TASK predicts that AlAsGa2Te3 (Cm) has a calculated energy difference ΔE_g between the smallest direct and fundamental band gaps in TASK of 0.00 eV.
r2SCAN meta-GGA gives HfN2Zr2 (C2/m) a net magnetization of 0.0 μ_B/atom.
r2SCAN meta-GGA gives a (3 1 0) slab of N4TaTi4 (I4/m) (remark: on (310), next to Ta) a r2SCAN activation energy for dissociation of adsorbed H2 of 0.21 eV and an energy of the H2 dissociation transition state with the r2SCAN functional of -0.22 eV.
DFT-LDA gives Ge7Pb (P-43m) a bulk modulus of 62 GPa.
r2SCAN meta-GGA gives the (01-12) surface of NiSn(BO3)2 (R-3) a specific surface energy of 1.2 J m⁻².
r2SCAN+rVV10 gives a (2 0 1) slab of AsBa2IS3 (Pnma) a specific surface energy of 0.4 J m⁻².
RPBE predicts that a (0 1 0) slab of AgAs3Sn2 (Cc) (remark: relaxed again to a volume 9% larger than its try's) has a DFT-RPBE adsorption energy E_ads of O of 1.139 eV, an OOH adsorption energy (RPBE) of 3.46 eV and a ΔE_O* − ΔE_OOH* from RPBE of -2.32 eV.
r2SCAN meta-GGA predicts that CsCl-type RuZr has a shear modulus of elasticity of 89 GPa and a Young's modulus (Y) of 231 GPa.
G0W0@r2SCAN predicts that K2NiF4-type Ba2O4Zr has a calculated E_g^G₀W₀ of 5.20 eV.
r2SCAN meta-GGA predicts that the (310) surface of Ca12Al14O33 (I-4) (remark: perhaps lowered by a distortion) has a specific surface energy of 1.2 J m⁻².
r2SCAN+rVV10 gives FHNaO4PSn (P21/c) a cell volume per atom of 13 Å³/atom. Measurements on FHNaO4PSn (Pnma) find a volume of 13.12 Å³/atom (diffraction).
r2SCAN meta-GGA gives Ni4Ta3 (I4/mmm) a net magnetization of 0.0 μ_B/atom.
r2SCAN meta-GGA gives MgPd8Zn2 (C2/m) a bulk modulus of 157 GPa.
HSE06 hybrid DFT gives Cu3Er2RbSe5 (Cmcm) (remark: 4f levels left out) a calculated smallest direct band-gap energy E_g,dir of 2.24 eV and a calculated band gap with SOC of 1.99 eV.
r2SCAN meta-GGA gives NiPt15Se16 (Fmmm) a bulk modulus of 116 GPa.
r2SCAN meta-GGA predicts that Ti2AlN (P63/mmc) has a shear modulus of elasticity of 130 GPa and a Young's modulus (Y) of 311 GPa. As measured, it has a shear modulus of 124 GPa (MAX phase, hexagonal) and a Young's modulus of 285 GPa (polycrystal, resonant ultrasound spectroscopy).